Calculated properties

With optB86b-vdW, we obtain for Al5P4Sb (space group Cm) (lattice parameters set to Ga5P4Sb values) a calculated smallest direct gap of 0.813 eV.
Measurements on SrCl2 (Fm-3m) find a band gap of 7.5 eV. Calculations on SrCl2 (strontium chloride) (space group P4_2/mnm) with HSE06 yield a calculated smallest direct gap of 6.624 eV.
With HSE06, we obtain for Ga6P2As3Sb (space group Pmm2) a calculated smallest direct gap of 1.185 eV.
With PBE0, we obtain for AuAgF6 (gold silver fluoride) (space group R-3) a calculated smallest direct gap of 2.410 eV.
Calculations on Be5STe4 (space group R3m) (biaxially strained by +2% in the (10-10) plane, cell otherwise fixed) with TASK yield a calculated smallest direct gap of 3.104 eV.
Calculations on In3GaTeS3 (space group Pm) (+1% (001) biaxial strain) with revM06 yield a calculated smallest direct gap of 3.502 eV.
With HISS+SOC, we obtain for In2Ga2P3As (space group Cmm2) (lattice parameters set to In2Ga2P3Sb values) a calculated smallest direct gap of 1.356 eV.
Calculations on RbK2OCl (space group P4/mbm) with HSE06 yield a calculated smallest direct gap of 2.198 eV.
With r²SCAN, we obtain for Ge2Si (space group P-3m1) (+1.5% biaxial strain in the (0001) plane, other dimensions held) a calculated smallest direct gap of 0.511 eV.
Calculations on Na2YSbSe4 (space group P2/m) with PBEsol yield a calculated smallest direct gap of 1.347 eV.
With HISS, we obtain for PbZn4Se3Te2 (space group R3m) a calculated smallest direct gap of 1.103 eV and a hole mass (harmonic mean over directions) of 0.324 m_e.
Calculations on LiIrS2 (lithium iridium sulfide) (space group P-3m1) with HISS yield a calculated smallest direct gap of 3.079 eV, a hole mass (harmonic mean over directions) of 0.848 m_e, a shear modulus (Hill average) of 48.21 GPa, a Young's modulus (Hill average) of 122.0 GPa, an elastic constant C11 of 229.7 GPa and an elastic constant C12 of 70.25 GPa.
With HISS, we obtain for Sc4Ga3N7 (scandium gallium nitride) (space group R3m) a calculated smallest direct gap of 2.883 eV.
Calculations on In6AlAs7 (indium aluminum arsenide) (space group I-4m2) (lattice parameters set to In6AlP7 values) with HSE06 yield a calculated smallest direct gap of 1.260 eV.
Calculations on zinc-blende BeS (space group F-43m) (-2% uniaxial strain along [001]) with HSE06 yield a calculated smallest direct gap of 6.847 eV.
Measurements on unstrained Si (phase not stated) find a smallest direct gap of 3.4 eV (4 K). Calculations on Si (space group C2/m) (+3% (001) biaxial strain) with B3LYP yield a calculated smallest direct gap of 1.356 eV.
In the lab, unstrained SiO2 (P42/mnm) shows an optical gap of 8.75 eV (single crystal, 290 K, optical absorption threshold). With LDA, we obtain for β-cristobalite SiO2 (space group I-42d) (+2% uniaxial strain parallel to [110]) a calculated smallest direct gap of 5.652 eV.
Calculations on YSc2InN4 (yttrium scandium indium nitride) (space group Cmmm) with sX-LDA yield a calculated smallest direct gap of 1.576 eV.
Calculations on HfSiO4 (space group P-42_1m) with HSE06 yield a calculated smallest direct gap of 4.823 eV.
As measured, unstrained CuCd2InSe4 (alloy, F-43m) has a band gap of 1.05 eV. Calculations on CuCd2InSe4 (space group Cm) (+2% biaxial strain in the (010) plane, other dimensions held) with HSE06 yield a calculated smallest direct gap of 0.576 eV.
Calculations on Cu2ZrTe3 (space group C2/m) (at 4 GPa) with HSE06 (remark: doubtful) yield a calculated smallest direct gap of 0.546 eV.
Calculations on In3Al2AsSb4 (space group R3m) (at 3 GPa) with HSE06 yield a calculated smallest direct gap of 0.499 eV.
Calculations on MgZn3Se2Te2 (space group P3m1) (at 8 GPa) with LDA yield a calculated smallest direct gap of 0.870 eV.
Calculations on Mg3PI3 (space group Pm) with B1WC yield a calculated smallest direct gap of 3.256 eV.
With MN15, we obtain for Cu2CdGeTe4 (space group I-42m) a calculated smallest direct gap of 2.013 eV.
Calculations on Pb2Hg2Zn3Te7 (space group R3m) (on the lattice of Cd2Hg2Zn3Te7) with PBEsol0+SOC yield a calculated smallest direct gap of 1.711 eV.
Calculations on Ga2Si2O7 (space group C2/m) (lattice parameters set to Al2Si2O7 values) with HSE06 yield a calculated smallest direct gap of 6.290 eV.
Calculations on VNIBr3 (space group P-1) with HSE06+D3(BJ) yield a calculated smallest direct gap of 2.126 eV and a hole mass (harmonic mean over directions) of 1.281 m_e.
Experimentally, Al0.5In0.5P (alloy, F-43m) has a smallest direct gap of 2.61 eV (film, 6e+17 carriers per cm³, p-type cladding layer in laser structure, photoreflectance). Calculations on CuPt-ordered InAlP2 (at 6 GPa) with HSE06 yield a calculated smallest direct gap of 2.846 eV.
With MGGAC, we obtain for LaTaO4 (lanthanum tantalum oxide) (space group I4_1/amd) (lattice parameters set to LaVO4 values) a calculated smallest direct gap of 5.785 eV.
With r²SCANh, we obtain for Hg3S2Se (space group C2/c) a calculated smallest direct gap of 2.355 eV.
Calculations on RbKNa2SeS (space group Imm2) with r²SCAN+SOC yield a calculated smallest direct gap of 2.754 eV.